Computed values

Cu2O (space group Cmcm) was studied in HSE, where its calculated E_gap equals 2.00 eV. Experiment gives Cu2O (Pn-3m) a band gap of 2.17 eV (300 K, direct).
AlZrC2 (space group P4/mmm) was studied in GGA-PBEsol, where its electron-phonon resistivity at 300 K equals 25.0 μΩ-cm.
GaIn3S6 (space group R3) was studied in HSE, where its electron effective mass equals 0.11 m0.
CaLiSb (space group I4/mmm) was studied in OFR2, where its electronic DOS in a window of about ±0.2 eV centered on the Fermi energy equals 0.225 states/eV per atom.
Rh4Bi4Se3S (space group R3) (+0.8% uniaxial strain along [11-20]) was studied in PET-OMAD-S (machine-learned potential), where its volume per atom equals 20.3 Å³/atom.
Within LAK, Ru3WTa2 (space group Amm2) is found to have an electronic DOS in a window of about ±0.2 eV centered on the Fermi energy of 0.722 states/eV per atom.
hexagonal close-packed Sn was studied in MACE-MPA-0 (machine-learned potential), where its volume per atom equals 27.5 Å³/atom. Experimentally, Sn (I41/amd) has a volume of 27.06 Å³/atom (298 K, diffraction).
Within PET-OMAD-S+D3(BJ) (machine-learned potential), Al3Ga2InAs6 (space group P3m1) (biaxial ε_∥ = +4.5%, (0001) plane) is found to have a lowest zone-center optical phonon frequency (negative if imaginary) of 32.69 1/cm.
Within Stillinger-Weber (force field), Zn4S2SeTe (space group Pm) (+0.8% uniaxial strain along [100]) is found to have a volume per atom of 23.0 Å³/atom.
Ti2WNi (space group Fm-3m) was studied in MS-B86bl, where its volume per atom equals 14.5 Å³/atom.
ilmenite TiCoO3 was studied in GGA-PBEsol, where its net spin moment equals 0.60 μB per atom.
Within HSEsol+SOC, HfNb2TaN4 (space group Pmm2) is found to have a volume per atom of 10.7 Å³/atom.